{"compound": "S4 Se2 W3", "space_group": "No. 156", "system": "Seᵢ× defect, supercell of 36 atoms", "method": "LDA", "calculated widest gap near the Fermi level [eV]": 0.271, "calculated gap between filled and empty levels [eV]": 0.271}
{"compound": "zinc-blende GaP", "space_group": "F-43m", "system": "neutral P interstitial, 32-atom cell", "method": "PBEsol", "largest shift of a host atom [Å]": 0.739}
{"compound": "(112̄0) Ge2 Pb1 Si1 surface", "space_group": "No. 156", "system": "6.3 Å thick", "method": "PBEsol", "surface energy [J/m2]": 0.70}
{"compound": "(010) intermetallic W₃Ag surface", "space_group": "No. 65", "system": "8.8 Å thick", "method": "PBEsol", "work function [eV]": 4.84}
{"compound": "ScPb₂TaO₆ (scandium lead tantalum oxide)", "space_group": "No. 38", "system": "Oᵢ× defect, supercell of 30 atoms", "method": "PBE0", "calculated widest gap near the Fermi level [eV]": 4.463, "calculated gap between filled and empty levels [eV]": 4.463}
{"compound": "β-Ge3N4", "space_group": "P63/m", "method": "r2SCAN+D3(BJ)", "calculated band gap [eV]": 2.39}
{"compound": "Ge5 Si3", "space_group": "No. 215", "method": "r2SCAN", "lattice constant a [Å]": 5.575, "density [g/cm³]": 4.287, "mean distance to the nearest neighbour [Å]": 2.410, "mean distance from Si to its 4 nearest neighbours [Å]": 2.405}
{"compound": "Nb3MoCo2", "space_group": "Fmm2", "system": "(110) surface, 6.4 Å film", "method": "PBEsol", "mean distance to the nearest neighbour [Å]": 2.469, "distance between the film's outermost nuclei [Å]": 5.122, "shortest distance between two atoms [Å]": 2.409}
{"compound": "InGa₅N₆ (indium gallium nitride)", "space_group": "No. 157", "method": "PET-MAD-S 1.6+D3(BJ) (machine-learned potential)", "formation energy [eV/atom]": -0.62}
{"compound": "B20 NiSi", "space_group": "P213", "system": "(110) surface, 9.6 Å film", "method": "LDA", "remark": "doubtful: it includes the strain energy of another functional's geometry", "surface energy [J/m2]": 1.39}
{"compound": "Al1 As2 Ga2 P1", "space_group": "No. 44", "system": "Ga_Al× defect, supercell of 30 atoms", "method": "PBE", "mean outward shift of the defect site's first shell of neighbours [Å]": 0.007, "largest shift of a host atom [Å]": 0.010}
{"compound": "rock-salt ScN", "space_group": "No. 225", "method": "PBEsol", "volume [Å³/atom]": 11.1, "lab value": "volume = 11.39 Å³/atom (diffraction)"}
{"compound": "C6 Si5 Sn1", "space_group": "No. 156", "system": "V_C× defect (site 3 of 6), supercell of 48 atoms", "method": "PBE", "remark": "doubtful: the moment doesn't fit the electron count, so bands are partly filled on this k-mesh", "net spin moment of the cell [μB]": 1.125, "largest spin moment on one atom [μB]": 0.188}
{"compound": "lonsdaleite (C)", "space_group": "No. 194", "system": "(101̄1) surface, hydrogen-terminated film, 6.8 Å thick", "method": "PBE", "surface energy relative to the bulk and H2 molecules [J/m²]": -0.952}
{"compound": "Bi1 Sb3 Te6", "space_group": "No. 8", "method": "PBE+D3(BJ)", "lattice constant a [Å]": 15.37, "lattice constant b [Å]": 4.263, "lattice constant c [Å]": 9.570, "density [g/cm³]": 7.117, "mean distance to the nearest neighbour [Å]": 2.924, "β of the conventional cell [°]": 94.16}
{"compound": "ZnO (zinc oxide)", "space_group": "No. 216", "system": "(110) surface, 6.5 Å thick", "method": "HSE06@PBE", "calculated band gap [eV]": 2.95, "lab value": "bulk ZnO (zinc blende, F-43m): band gap = 3.27 eV"}
{"compound": "InGa₂N₃ (indium gallium nitride)", "space_group": "No. 36", "system": "(100) surface, 9.9 Å thick", "method": "PBEsol+D3(BJ)", "ionization energy [eV]": 6.12}
{"compound": "(0001) C40 TaSi₂ surface", "system": "10.9 Å thick", "method": "PBE", "work function [eV]": 4.17, "lab value": "TaSi2 (P6222): work function = 4.71 eV (298 K)"}
{"compound": "TiO₂ (titanium oxide)", "space_group": "No. 65", "system": "vanadium on the titanium site (site 2 of 2), +3% (110) epitaxial strain, dopant fraction 1/8", "method": "LDA", "net spin moment of the cell [μB]": 1, "largest spin moment on one atom [μB]": 0.631}
{"compound": "Co", "space_group": "No. 227", "system": "Rh_Co defect (16-fold site), 1 out of 24", "method": "PBEsol", "density of states within about 0.4 eV of the Fermi level [states/eV per atom]": 1.221, "spin polarisation near the Fermi level [%]": -65.39, "net spin moment of the cell [μB]": 40.24, "largest spin moment on one atom [μB]": 1.787}
{"compound": "rock-salt NaCl", "space_group": "Fm-3m", "system": "(110) surface, 6.0 Å film", "method": "HSE06@PBE", "ionization energy [eV]": 7.12, "lab value": "NaCl (Fm-3m): ionisation energy = 9 eV"}
{"compound": "delafossite CuScO2", "space_group": "R-3m", "system": "(10-10) surface, 4.6 Å film", "method": "PBEsol", "surface energy [J/m2]": 2.15}
{"compound": "Na₂TaNbO₆ (sodium tantalum niobium oxide)", "space_group": "No. 146", "system": "Cd_Na defect (site 2 of 2), 1 out of 6", "method": "PBE", "calculated widest gap near the Fermi level [eV]": 2.474, "calculated gap between filled and empty levels [eV]": 0.000}
{"compound": "(110) intermetallic Fe₂CoNi surface", "space_group": "No. 123", "system": "4.1 Å thick", "method": "AM05", "remark": "doubtful: the cells may differ in a second way, such as a distortion that only some of them made, so their differences needn't come from the stated change", "work function [eV]": 4.55}
{"compound": "CaPt₃O₄ (calcium platinum oxide)", "space_group": "No. 223", "system": "V_Ca× defect, 32-atom supercell, referenced to the pure elements", "method": "MACE-MPA-0 (machine-learned potential)", "formation energy [eV]": 4.97}
{"compound": "CuGaI4", "space_group": "C2/m", "system": "Si substituting for Ga, 25% Si", "method": "PBE+D3(BJ)", "remark": "doubtful", "lattice constant c [Å]": 7.041}
{"compound": "ZrTi₃Si₈ (zirconium titanium silicide)", "space_group": "No. 8", "system": "V_Si× defect (site 1 of 6), 24-atom supercell, referenced to the pure elements", "method": "r2SCAN", "remark": "doubtful: it includes the strain energy of another functional's geometry", "formation energy [eV]": 0.96}
{"compound": "TiPdSi₂ (titanium palladium silicide)", "space_group": "No. 26", "method": "PBE", "density of states within about 0.4 eV of the Fermi level [states/eV per atom]": 0.474}
{"compound": "K6MnSe4", "space_group": "P63mc", "system": "neutral Se vacancy (7-fold site), 44-atom cell, from the pure elements", "method": "PET-OMat-S (machine-learned potential)", "formation energy [eV]": 3.76}
{"compound": "Ga₁₃C₂ (gallium carbide)", "space_group": "No. 166", "method": "PBE+D3", "remark": "doubtful", "density of states within about 0.4 eV of the Fermi level [states/eV per atom]": 0.245}
{"compound": "CaMn₂Se₄ (calcium manganese selenide)", "space_group": "No. 227", "method": "MACE-MPA-0 (machine-learned potential)", "remark": "not the ground state", "bulk modulus [GPa]": 60}
{"compound": "As1 Ge2 P1", "space_group": "No. 8", "system": "2D slab, layer count 1", "method": "PBE0@PBE", "electron affinity [eV]": 3.20}